tetragonal ordered Hg0.2Zn0.8S (space group I-4m2) was studied in PET-MAD-S 1.6 (machine-learned potential), where its GH equals 27.96 GPa, its isotropic Young's modulus in the Voigt–Reuss–Hill (VRH) scheme equals 74.12 GPa, its second-order elastic constant C11 equals 116.5 GPa, its second-order elastic constant C12 equals 35.02 GPa, its second-order elastic constant C13 equals 59.48 GPa and its second-order elastic constant C33 equals 96.58 GPa. Within GGA-PBEsol, Na3As-type Li3P is found to have a GH of 34.74 GPa, an isotropic Young's modulus in the Voigt–Reuss–Hill (VRH) scheme of 81.25 GPa, a second-order elastic constant C11 of 100.9 GPa, a second-order elastic constant C12 of 22.68 GPa and a second-order elastic constant C13 of 4.16 GPa. Within r2SCAN meta-GGA, cubic SrI2 (space group Fm-3m) is found to have a GH of 6.97 GPa, an isotropic Young's modulus in the Voigt–Reuss–Hill (VRH) scheme of 19.03 GPa, a second-order elastic constant C11 of 52.25 GPa, a second-order elastic constant C12 of 9.26 GPa and a second-order elastic constant C44 of 2.49 GPa. Within SevenNet-l3i5 (machine-learned potential), Rb2Sn2O5 (space group P4/mmm) is found to have a GH of 36.78 GPa, an isotropic Young's modulus in the Voigt–Reuss–Hill (VRH) scheme of 94.79 GPa, a second-order elastic constant C11 of 145.9 GPa, a second-order elastic constant C12 of 109.9 GPa, a second-order elastic constant C13 of 33.04 GPa and a second-order elastic constant C33 of 88.88 GPa. tetragonal Y2Lu5GaN8 (space group P4/mmm) was studied in PET-OMat-S (machine-learned potential), where its GH equals 123.5 GPa, its isotropic Young's modulus in the Voigt–Reuss–Hill (VRH) scheme equals 295.6 GPa, its second-order elastic constant C11 equals 323.7 GPa, its second-order elastic constant C12 equals 73.84 GPa, its second-order elastic constant C13 equals 84.57 GPa and its second-order elastic constant C33 equals 330.4 GPa. hexagonal InScO3 (space group P63/mmc) was studied in PET-MAD-S 1.6 (machine-learned potential), where its GH equals 62.91 GPa, its isotropic Young's modulus in the Voigt–Reuss–Hill (VRH) scheme equals 167.7 GPa, its second-order elastic constant C11 equals 270.1 GPa, its second-order elastic constant C12 equals 173.5 GPa, its second-order elastic constant C13 equals 94.84 GPa and its second-order elastic constant C33 equals 254.2 GPa. trigonal ordered Hg0.5Zn0.5S (space group P3m1) was studied in PET-OMAD-S (machine-learned potential), where its GH equals 22.14 GPa, its isotropic Young's modulus in the Voigt–Reuss–Hill (VRH) scheme equals 59.65 GPa, its second-order elastic constant C11 equals 89.24 GPa, its second-order elastic constant C12 equals 50.00 GPa, its second-order elastic constant C13 equals 46.91 GPa and its second-order elastic constant C33 equals 123.2 GPa. Within PET-OMat-S (machine-learned potential), tetragonal TiVC2 (space group P4/mmm) is found to have a GH of 194.0 GPa, an isotropic Young's modulus in the Voigt–Reuss–Hill (VRH) scheme of 472.7 GPa, a second-order elastic constant C11 of 528.0 GPa, a second-order elastic constant C12 of 175.7 GPa, a second-order elastic constant C13 of 130.9 GPa and a second-order elastic constant C33 of 587.6 GPa. Within PET-MAD-S 1.6 (machine-learned potential), InF3 (space group Pm-3m) (on the lattice of ScF3) is found to have a GH of 39.02 GPa, an isotropic Young's modulus in the Voigt–Reuss–Hill (VRH) scheme of 107.1 GPa, a second-order elastic constant C11 of 335.3 GPa, a second-order elastic constant C12 of 41.32 GPa, a second-order elastic constant C44 of 8.73 GPa and a Voigt-Reuss-Hill Poisson ratio ν_VRH of 0.372. Bi4Te2Se (space group R-3m) was studied in PET-OMAD-S+D3(BJ) (machine-learned potential), where its GH equals 16.43 GPa, its isotropic Young's modulus in the Voigt–Reuss–Hill (VRH) scheme equals 44.09 GPa, its second-order elastic constant C11 equals 67.43 GPa, its second-order elastic constant C12 equals 27.74 GPa, its second-order elastic constant C13 equals 42.74 GPa and its second-order elastic constant C33 equals 56.74 GPa. Within SevenNet-0 (machine-learned potential), hexagonal LiGa2 (space group P6/mmm) is found to have a GH of 9.50 GPa, an isotropic Young's modulus in the Voigt–Reuss–Hill (VRH) scheme of 26.46 GPa, a second-order elastic constant C11 of 64.83 GPa, a second-order elastic constant C12 of 45.86 GPa, a second-order elastic constant C13 of 28.04 GPa and a second-order elastic constant C33 of 47.92 GPa. Within GGA-PBE, Na2TaNbO6 (space group R3) is found to have a GH of 55.28 GPa, an isotropic Young's modulus in the Voigt–Reuss–Hill (VRH) scheme of 142.4 GPa, a second-order elastic constant C11 of 208.6 GPa, a second-order elastic constant C12 of 68.50 GPa and a second-order elastic constant C13 of 64.42 GPa. Within PET-MAD-S 1.6 (machine-learned potential), NbVSi2 (space group Pmmm) is found to have a GH of 66.78 GPa, an isotropic Young's modulus in the Voigt–Reuss–Hill (VRH) scheme of 175.2 GPa, a Voigt-Reuss-Hill Poisson ratio ν_VRH of 0.312, an aggregate compressional wave velocity VP of 6.509 km/s, a vt (polycrystal) of 3.405 km/s and a θD from the mean sound velocity of 465.9 K. Within PET-OMat-S (machine-learned potential), HfZr3N4 (space group Cmmm) is found to have a GH of 131.0 GPa, an isotropic Young's modulus in the Voigt–Reuss–Hill (VRH) scheme of 332.3 GPa, a Voigt-Reuss-Hill Poisson ratio ν_VRH of 0.269, an aggregate compressional wave velocity VP of 6.869 km/s, a vt (polycrystal) of 3.863 km/s and a θD from the mean sound velocity of 558.6 K. rhombohedral ZrW3C4 (space group R-3m) was studied in SevenNet-l3i5 (machine-learned potential), where its GH equals 61.17 GPa, its isotropic Young's modulus in the Voigt–Reuss–Hill (VRH) scheme equals 172.0 GPa, its second-order elastic constant C11 equals 387.7 GPa, its second-order elastic constant C12 equals 240.7 GPa, its second-order elastic constant C13 equals 277.6 GPa and its second-order elastic constant C33 equals 384.5 GPa. hexagonal Zr3Ta2Si3 (space group P63/mcm) was studied in MACE-MPA-0 (machine-learned potential), where its GH equals 86.35 GPa, its isotropic Young's modulus in the Voigt–Reuss–Hill (VRH) scheme equals 221.0 GPa, its second-order elastic constant C11 equals 313.5 GPa, its second-order elastic constant C12 equals 127.9 GPa, its second-order elastic constant C13 equals 72.06 GPa and its second-order elastic constant C33 equals 334.3 GPa. Experiment gives SiO2 (P3121) a shear modulus of 44.3 GPa (295 K, Voigt-Reuss-Hill average of measured elastic constants). Experiment gives SiO2 (amorphous, fused silica) a Young's modulus of 72 GPa (298 K). Within MACE-MPA-0 (machine-learned potential), orthorhombic tridymite (SiO2) (space group C2221) is found to have a GH of 30.00 GPa and an isotropic Young's modulus in the Voigt–Reuss–Hill (VRH) scheme of 63.85 GPa. Measurements on BaMoO3 (Pm-3m) find a shear modulus of 94 GPa (cubic perovskite). cubic perovskite BaMoO3 (space group Pm-3m) was studied in SevenNet-l3i5 (machine-learned potential), where its GH equals 30.60 GPa, its isotropic Young's modulus in the Voigt–Reuss–Hill (VRH) scheme equals 85.85 GPa, its second-order elastic constant C11 equals 170.2 GPa, its second-order elastic constant C12 equals 135.3 GPa, its second-order elastic constant C44 equals 44.52 GPa and its Voigt-Reuss-Hill Poisson ratio ν_VRH equals 0.403. Within PET-MAD-S 1.6+D3(BJ) (machine-learned potential), orthorhombic ordered AlP0.25As0.5Sb0.25 (space group Aem2) is found to have a GH of 38.44 GPa, an isotropic Young's modulus in the Voigt–Reuss–Hill (VRH) scheme of 96.65 GPa, a max. Γ phonon freq. (computed cell) of 403.0 cm-1 and a relative energy vs. Pmm2 ordering of 5.922 meV atom⁻¹. Experiment gives Sn3N4 (γ, spinel, Fd-3m) a shear modulus of 64 GPa (nanoindentation). Within SevenNet-l3i5 (machine-learned potential), cubic Sn3N4 (space group I-43d) is found to have a GH of 44.97 GPa, an isotropic Young's modulus in the Voigt–Reuss–Hill (VRH) scheme of 116.0 GPa, a second-order elastic constant C11 of 123.5 GPa, a second-order elastic constant C12 of 76.12 GPa and a second-order elastic constant C44 of 68.97 GPa. trigonal ordered Cd0.75Hg0.25Se0.5Te0.5 (space group P3m1) was studied in Stillinger-Weber (force field), where its GH equals 22.23 GPa, its isotropic Young's modulus in the Voigt–Reuss–Hill (VRH) scheme equals 57.66 GPa, its second-order elastic constant C11 equals 77.72 GPa, its second-order elastic constant C12 equals 32.79 GPa, its second-order elastic constant C13 equals 30.06 GPa and its second-order elastic constant C33 equals 83.91 GPa. As measured, TaC (B1, Fm-3m) has a shear modulus of 220 GPa (300 K). As measured, TaC (Fm-3m) has a Young's modulus of 560 GPa. hexagonal TaC (space group P63/mmc) (started as wurtzite) was studied in PET-OMat-S (machine-learned potential), where its GH equals 69.40 GPa, its isotropic Young's modulus in the Voigt–Reuss–Hill (VRH) scheme equals 190.0 GPa and its E − E_rocksalt equals 176.9 meV atom⁻¹. Ni2ZnCu (space group Fm-3m) was studied in PET-OMat-S (machine-learned potential), where its GH equals 49.19 GPa, its isotropic Young's modulus in the Voigt–Reuss–Hill (VRH) scheme equals 133.9 GPa, its second-order elastic constant C11 equals 174.6 GPa, its second-order elastic constant C12 equals 154.4 GPa, its second-order elastic constant C44 equals 119.9 GPa and its Voigt-Reuss-Hill Poisson ratio ν_VRH equals 0.361. As measured, Sn (body-centred tetragonal, I41/amd) has a shear modulus of 19 GPa. As measured, Sn (β, I41/amd) has a Young's modulus of 54 GPa. Sn (space group P63/mmc) was studied in GFN1-xTB (tight binding), where its GH equals 18.87 GPa, its isotropic Young's modulus in the Voigt–Reuss–Hill (VRH) scheme equals 51.08 GPa, its second-order elastic constant C11 equals 84.23 GPa, its second-order elastic constant C12 equals 46.51 GPa, its second-order elastic constant C13 equals 43.36 GPa and its second-order elastic constant C33 equals 89.42 GPa. As measured, Mg2Sn (Fm-3m) has a shear modulus of 34.2 GPa (single crystal, isotropic average of measured single-crystal elastic constants), a C11 of 82 GPa, a C12 of 20.8 GPa (300 K) and a C44 of 36.6 GPa. antifluorite Mg2Sn (space group Fm-3m) was studied in DFT-LDA (remark: doubtful), where its GH equals 32.92 GPa, its isotropic Young's modulus in the Voigt–Reuss–Hill (VRH) scheme equals 80.40 GPa, its second-order elastic constant C11 equals 86.96 GPa, its second-order elastic constant C12 equals 28.60 GPa, its second-order elastic constant C44 equals 35.68 GPa and its Voigt-Reuss-Hill Poisson ratio ν_VRH equals 0.221. CuAu-ordered Al0.5Ga0.5N was studied in PET-OMat-S (machine-learned potential), where its GH equals 115.2 GPa, its isotropic Young's modulus in the Voigt–Reuss–Hill (VRH) scheme equals 285.0 GPa, its second-order elastic constant C11 equals 367.5 GPa, its second-order elastic constant C12 equals 41.14 GPa, its second-order elastic constant C13 equals 133.4 GPa and its second-order elastic constant C33 equals 270.9 GPa. Measurements on InAs (F-43m) find a Young's modulus of 76 GPa (polycrystal). Measurements on InAs (zincblende, F-43m) find a shear modulus of 31.4 GPa (isotropic polycrystal average). Within PET-OMat-S+D3(BJ) (machine-learned potential), wurtzite InAs is found to have a GH of 24.65 GPa, an isotropic Young's modulus in the Voigt–Reuss–Hill (VRH) scheme of 63.99 GPa, a second-order elastic constant C11 of 87.60 GPa, a second-order elastic constant C12 of 41.58 GPa, a second-order elastic constant C13 of 27.68 GPa and a second-order elastic constant C33 of 105.9 GPa. rhombohedral ordered In0.5Ga0.5AlO3 (space group R3) was studied in GGA-PBEsol, where its GH equals 108.9 GPa, its isotropic Young's modulus in the Voigt–Reuss–Hill (VRH) scheme equals 277.7 GPa, its second-order elastic constant C11 equals 395.0 GPa, its second-order elastic constant C12 equals 162.7 GPa and its second-order elastic constant C13 equals 109.3 GPa. Within PET-OMAD-S (machine-learned potential), rhombohedral Al4NPAs2 (space group R3m) is found to have a GH of 29.66 GPa, an isotropic Young's modulus in the Voigt–Reuss–Hill (VRH) scheme of 79.84 GPa, a second-order elastic constant C11 of 116.9 GPa, a second-order elastic constant C12 of 77.37 GPa, a second-order elastic constant C13 of 52.20 GPa and a second-order elastic constant C33 of 183.9 GPa. trigonal Hf2Zr2SnS10 (space group P-3m1) was studied in PET-OMAD-S+D3(BJ) (machine-learned potential), where its GH equals 31.44 GPa, its isotropic Young's modulus in the Voigt–Reuss–Hill (VRH) scheme equals 77.48 GPa, its second-order elastic constant C11 equals 139.1 GPa, its second-order elastic constant C12 equals 31.33 GPa, its second-order elastic constant C13 equals 18.94 GPa and its second-order elastic constant C33 equals 58.37 GPa. trigonal Hg6SSe5 (space group P3m1) was studied in PET-MAD-S 1.6 (machine-learned potential), where its GH equals 14.41 GPa, its isotropic Young's modulus in the Voigt–Reuss–Hill (VRH) scheme equals 39.27 GPa, its second-order elastic constant C11 equals 67.07 GPa, its second-order elastic constant C12 equals 40.53 GPa, its second-order elastic constant C13 equals 33.35 GPa and its second-order elastic constant C33 equals 80.65 GPa. hexagonal NiAl9 (space group P-6m2) was studied in MACE-MPA-0 (machine-learned potential), where its GH equals 19.34 GPa, its isotropic Young's modulus in the Voigt–Reuss–Hill (VRH) scheme equals 53.77 GPa, its second-order elastic constant C11 equals 121.1 GPa, its second-order elastic constant C12 equals 70.19 GPa, its second-order elastic constant C13 equals 57.25 GPa and its second-order elastic constant C33 equals 121.8 GPa.